DFT results

Cd1 O6 Sn3 Zn2 [#8] by PBEsol -> CBM effective mass 0.20 m_0
Cu3Al [Pmmn] by LDA -> DOS near E_F (about ±0.4 eV) 0.309 states/eV per atom
Al1 In3 N6 Sc2 [#12] by PBE -> computed band gap 2.28 eV
Nb2CN [R-3m], neutral C interstitial, 28-atom cell by PBEsol -> maximum host-atom displacement Δr_max 1.106 angstrom
S1 Se1 Te2 Ti2, isolated sheet by PET-MAD-S 1.6 (machine-learned potential) (remark: doubtful: the cell and its end members may not have kept one structure) -> mixing energy relative to isostructural Ti2SSe3 and Ti2STe3 sheets 0.505 meV per atom
Hf1 Se3 Ta1 Te1 [#6], Cl on the Se site (site 4 of 6), substituted fraction x = 1/12 by r2SCAN+D3(BJ) -> energy of substitution -0.20 eV
CrSi [P213], (001) surface, 9.2 Å film by LDA -> net magnetic moment μ 0.15 μ_B/atom
Sr2PbO4-type cadmium orthostannate(010) surface, 5.0 Å thick film by PBE -> ionization potential 5.63 eV
rock-salt lithium iodide(110) surface, 8.5 Å thick film by PBE -> specific surface energy 0.14 J m-2
Pb4 S1 Se3(110) surface [#123], 12.1 Å thick film by r2SCAN+rVV10 (remark: doubtful: the k-points may have missed a band edge, or a crossing of bands) -> ionization potential 4.56 eV
As2 Be2 Ca1(11-20) surface [#164], 3.9 Å thick film by WC -> ionization potential 4.54 eV
Al2 O6 Sc1 Y1 [#44] by SevenNet-l3i5 (machine-learned potential) -> formation energy per atom -3.23 eV/atom
C1 Ge2 Si2 Sn1(100) surface [#44], 7.5 Å thick film by r2SCAN+rVV10 -> workfunction 4.99 eV
Cd1 O4 Si1 Zn1 [#74] by PBEsol -> formation energy per atom -1.84 eV/atom
titanium monosilicide (TiSi), film, in (100) orientation,, approx. thickness 7 Å, V instead of the outermost Ti by LDA -> net magnetic moment μ 0.00 μ_B/atom
Al4 As1 Ga4 N4 P3 [#160] by MACE-MPA-0 (machine-learned potential) -> isotropic shear modulus μ (Hill approximation) 39.76 GPa, Young's modulus E in the Hill approximation 103.9 GPa, elastic constant C11 139.5 GPa, elastic constant C12 62.42 GPa, elastic constant C13 52.99 GPa, elastic constant C33 194.7 GPa
Mo1 O6 W1 [#99], N on the O site (next to 1 W), N doping level: 16.7% by LDA -> M_tot per cell 1 μ_B, maximum local spin moment 0.505 μ_B
Bi1 In1 Te3 [#12], isolated sheet, N = 2 layers by PBE+D3(BJ) (remark: doubtful: the cells may differ in a second way, such as a distortion that only some of them made, so their differences needn't come from the stated change) -> electron affinity χ 5.10 eV
alpha-cristobalite SiO2 [P41212], B substituting for Si, 12.5% B by PBEsol -> M_tot per cell 1 μ_B, maximum local spin moment 0.191 μ_B
orthorhombic CsPbBr3 [Pnma], (010) surface, 4.5 Å film by PBE+D3 -> electron affinity χ 2.43 eV
Ge1 O3 Ti1 [#148], isolated sheet, 1-layer-thick film by MS2 (remark: doubtful: it includes the strain energy of another functional's geometry) -> formation energy per atom -2.41 eV/atom
β-cobalt metal by PBEsol -> DOS near E_F (about ±0.4 eV) 1.143 states/eV per atom, spin polarisation in the vicinity of the Fermi level -60.81 %, isotropic shear modulus μ (Hill approximation) 110.0 GPa, Young's modulus E in the Hill approximation 285.0 GPa, elastic constant C11 317.5 GPa, elastic constant C12 189.3 GPa; vs measured: Young's modulus 199.7 GPa (β (fcc), 298 K), C11 225 GPa (298 K), C12 160 GPa (298 K); Co (hcp (A3), P63/mmc): shear modulus 79.92 GPa
niobium diarsenide (NbAs2) [#12] by PBE -> formation energy per atom -0.54 eV/atom
Ag1 Ba2 Sb1 [#225] by PBEsol -> lattice parameter a 8.179 angstrom, mass per unit volume 6.123 g cm⁻³, mean nearest-neighbor separation 3.541 angstrom, shortest interatomic distance 3.541 angstrom
C3 Ge1 Si4(010) surface [#8], 6.4 Å thick film by PBEsol -> mean nearest-neighbor separation 1.895 angstrom, film thickness measured between the outermost atomic centers 6.682 angstrom, shortest interatomic distance 1.780 angstrom
Zn2TeSe [Pmc21] by PW91 -> directional harmonic mean hole mass ⟨1/m_h*⟩⁻¹ 0.226 m_0
As1 Cu1 P1 Y1(100) surface [#129], 5.7 Å thick film by PBEsol -> mean nearest-neighbor separation 2.523 angstrom, film thickness measured between the outermost atomic centers 4.029 angstrom, shortest interatomic distance 2.238 angstrom
Zn2CdHg3Te6 [Cm], (010) surface, 13.4 Å film by r2SCAN -> mean nearest-neighbor separation 2.696 angstrom, film thickness measured between the outermost atomic centers 11.94 angstrom, shortest interatomic distance 2.579 angstrom
Ge1 Pt2 Si1, film, in (100) orientation,, film thickness ~7 Å, plane indexed on the ordered lattice, Sn replacing the outermost Ge atoms by PBEsol -> mean nearest-neighbor separation 2.429 angstrom, geometric thickness (center to center of the outermost atoms) 6.376 angstrom, minimum distance d_min from a substitution site to any atom in the rest of the slab 2.708 angstrom
CuBiOTe [P4/nmm], (100) surface, 4.0 Å film by r2SCAN (remark: doubtful: it includes the strain energy of another functional's geometry) -> specific surface energy 0.34 J m-2
zirconium sulfocarbide MAX phase [#194], Cl on the S site, substituted fraction x = 1/8 by revTPSS -> DOS near E_F (about ±0.4 eV) 0.268 states/eV per atom
Ga2AlPSb2 [P3m1], (11-20) surface, 6.3 Å film by RPBE -> ionization potential 4.88 eV